WC gives D019 InNi3 (biaxial ε_∥ = +1.5%, (11-20) plane) a N(E) within ~0.2 eV of E_F of 1.165 states/eV per atom, a spin polarisation of the electronic states near the Fermi level of -37.91 % and a largest single-site spin moment (m_max) of 0.182 Bohr magnetons.

PBEsol predicts that tetragonal AlLa2Te (P4/mmm, #123) (cell parameters taken from La2GaTe) has a basal-plane ρλ of 22.14 10⁻¹⁶ Ω m² and a ρ_0 × λ (∥ c) of 17.52 10⁻¹⁶ Ω m².

PBEsol gives orthorhombic TaBa2CsO5 (Immm, #71) a softest optical mode frequency at q = 0 (negative if unstable) of 59.46 cm^-1, a mean high-frequency relative permittivity of 4.370 and a directionally averaged long-wavelength refractive index of 2.090.

MACE-MPA-0 (machine-learned potential) gives orthorhombic HgCdZn2S3Se (Amm2, #38) a G_Hill of 21.23 GPa, an E_VRH of 56.48 GPa, a Γ-point frequency of the computational cell's topmost phonon branch of 282.4 cm^-1, a mixing energy relative to Cd3HgS3Se and Zn3HgS3Se in the Amm2 structure of 9.962 meV atom⁻¹, a polycrystalline Poisson's ratio ν (Hill average) of 0.330 and a v_L (polycrystal) of 3.965 km s⁻¹.

HISS predicts that tetragonal PtNb (P4/mmm, #123) has a bulk elastic modulus of 267 GPa.

PET-MAD-S 1.6 (machine-learned potential) gives orthorhombic CuSrBaAs2 (Cmc2_1, #36) (sheared by +1.5% between the [001] and [010] axes) (remark: doubtful: it relaxed to a cell whose proportions differ from the given one's by over 8%; without LO-TO splitting) a maximum zone-center phonon frequency (no LO-TO splitting) of 215 cm^-1.

r2SCAN gives rhombohedral NaScSSe (R3m, #160) (remark: doubtful) a direction-averaged hole mass m_h (harmonic mean) of 0.483 m0.

PET-OMat-S (machine-learned potential) gives hexagonal Al6ZrY2 (P6/mmm, #191) an elastic modulus C44 of 74.64 GPa, a polycrystalline Poisson's ratio ν (Hill average) of 0.196, a v_L (polycrystal) of 6.412 km s⁻¹, a transverse elastic wave velocity in the polycrystal of 3.941 km s⁻¹ and an elastic Debye temperature θ_D of 478.1 K.

As measured, unstrained PbS (Fm-3m) has a highest zone-centre phonon of 65 cm⁻¹ (at 300 K). LDA gives B1 lead monosulfide (-0.5% [110] uniaxial strain) (remark: without LO-TO splitting) a maximum zone-center phonon frequency (no LO-TO splitting) of 84 cm^-1.

HSE06 predicts that cubic SnRh2Cd (Fm-3m, #225) has a softest optical mode frequency at q = 0 (negative if unstable) of 138.2 cm^-1.

MACE-MPA-0 (machine-learned potential) gives Pt3Pd (I4/mmm) a softest optical mode frequency at q = 0 (negative if unstable) of 91.70 cm^-1.

PET-OMat-S (machine-learned potential) gives CuAl2PSe2 (I-4m2) a volume of 21.7 Å³/atom.

HISS gives tetragonal Pb4S2SeTe (I-4m2, #119) (at 0.5 GPa) a computed electronic band gap of 0.55 eV.

PET-MAD-S 1.6 (machine-learned potential) gives ScInAlN3 (P3m1) (-0.75% uniaxial strain along [1-100]) a Tr(κ_L)/3 at room temperature of 9.394 W/(m·K), a phonon thermal conductivity perpendicular to the c-axis at room temperature of 9.462 W/(m·K), a lattice thermal conductivity in the c direction at room temperature of 9.258 W/(m·K) and an isotropic average of the lattice thermal conductivity tensor at room temperature in the absence of isotopic disorder of 9.401 W/(m·K).

LDA predicts that wurtzite aluminum monophosphide (P6_3mc, #186) (biaxial ε_∥ = +1%, (0001) plane) has a strain energy of 2.406 meV atom⁻¹ and an average of the two in-plane principal stresses (tension taken as positive) of 1.906 GPa.

optB88-vdW gives orthorhombic FeTiNb (Imma, #74) a magnetization M of 0.27 Bohr magnetons per atom.